DFT results

We ran DFT-PBEsol on the (11-20) surface of CuFe (R-3m) (7.4 Å film) and found that its work function is 4.27 eV.
We ran DFT-PBEsol on a (101)-oriented slab of platinum(II) sulfide (~9 Å thick, outermost S replaced by Te) and found that its mean distance to the nearest neighbour is 2.322 Å, its height between the outermost atoms is 8.560 Å and its distance from a replaced site to the nearest atom of the rest of the film is 2.532 Å.
We ran GW (G0W0@PBE) on sodium bismuth titanate (C2/m) and found that its computed band gap is 4.26 eV. Experiment gives Bi0.5Na0.5TiO3 (rhombohedral perovskite, R3c) a band gap of 3.3 eV.
When a 2D sheet of GeAsSe (Pnna) (layer count 2) is calculated with PBE+D3(BJ), the computed smallest direct gap is 1.724 eV.
We ran DFT-PBEsol on NbV₄Si₃ (I4/mcm) and found that its density of states within about 0.4 eV of the Fermi level is 0.745 states/eV per atom.
We ran r2SCAN+D4 on a (100) slab of SrCu₂O₃ (Pmmn) (4.0-Å-thick slab) and found that its electron affinity is 4.37 eV.
We ran DFT (LDA) on Ba₂TiNbO₆ (P4/mmm) (remark: doubtful: it includes the strain energy of another functional's geometry) and found that its energy of formation is -3.38 eV/atom.
We ran DFT-PBEsol on Ga₂ScInO₆ (R3) and found that its volume is 10.9 Å³/atom.
When a (11-20) slab of PTaC₂ (R3m) (12.1-Å-thick slab) is calculated with PET-OMAD-S (machine-learned potential) (remark: doubtful: the cells may differ in a second way, such as a distortion that only some of them made, so their differences needn't come from the stated change), the surface energy is 1.66 J/m2.
When Ru_{Al}⁰ in YRu₃AlSi (P-6m2) (36-atom cell, μ_i = μ_i(pure element)) is calculated with PET-OMat-S (machine-learned potential), the defect formation energy is 1.75 eV.
We ran DFT-PBEsol on molybdenum phosphide (P-6m2) and found that its lattice constant a is 3.206 Å, its lattice constant c is 3.170 Å, its density is 7.471 g/cm³, its mean distance to the nearest neighbour is 2.437 Å and its shortest distance between two atoms is 2.437 Å. Experiment gives MoP (P-6m2) a = 3.23, c = 3.2 Å (WC type) and a density of 7.271 g/cm³ (X-ray).
When a (110) slab of CuSi₂N₃ (Cmc2₁) (4.7-Å-thick slab) is calculated with DFT-HSE06, the computed band gap is 4.25 eV.
When Ta_{Nb}⁰ in TaNbC (P3m1) (27-atom cell, μ_i = μ_i(pure element)) is calculated with PET-MAD-S 1.6 (machine-learned potential), the defect formation energy is -0.15 eV.
We ran r2SCAN+D3(BJ)-ATM on a neutral H interstitial in ScAlO3 (R3c) (70-atom cell, from the pure elements) (remark: doubtful: it includes the strain energy of another functional's geometry) and found that its defect formation energy is 3.55 eV.
When P_{O} in anatase-type tin dioxide (I4₁/amd) (1 out of 20) is calculated with DFT-r2SCAN, the lattice constant c is 10.21 Å, the mean distance from the doped site to its 3 nearest neighbours is 2.433 Å and the change in volume per atom is 3.976 %.
We ran DFT-PBE on the (100) surface of Y2BiO2 (I4/mmm) (5.8 Å film) (remark: doubtful) and found that its density of states within about 0.2 eV of the Fermi level is 0.272 states/eV per atom.
When aluminum tantalate (Cmc2₁) is calculated with HSE06@PBE, the computed band gap is 5.09 eV.
We ran PBE+D3(BJ) on a 2D sheet of Hf₂TiS₆ (C2/m) (layer count 2) and found that its hole mass (harmonic mean over directions) is 0.222 m_e.
When I substituting for Se (site 1 of 3) in a sheet of Sb2Se3 (8.33% I) is calculated with DFT-HSE06, the computed gap between filled and empty levels is 0.793 eV, the net spin moment of the cell is 1 μB and the largest spin moment on one atom is 0.332 μB.
When Pd_{Ru} in RuCoNiAl₃ (P3m1) (doped with 25% palladium) is calculated with DFT (LDA), the density of states within about 0.4 eV of the Fermi level is 0.489 states/eV per atom.
We ran DFT-PBEsol on a (11-20) slab of In₃NP₂ (P3m1) (5.9-Å-thick slab) and found that its computed band gap is 0.58 eV.
When Ga_{Al} (next to 6 Al and 6 Ta) in Ti₃Ta₃Al₂C₄ (P3m1) (1 out of 8) is calculated with DFT-PBE (remark: doubtful), the substitution energy is 0.06 eV.
When Sc₂YInAl₂N₆ (P1) is calculated with PET-OMAD-S (machine-learned potential), the energy of formation is -1.35 eV/atom.
We ran r2SCAN+D4 on P_{S} (site 2 of 5) in Hg₂Zn₃S₅ (Cm) (1 out of 15) (remark: doubtful: it includes the strain energy of another functional's geometry) and found that its substitution energy is 2.54 eV.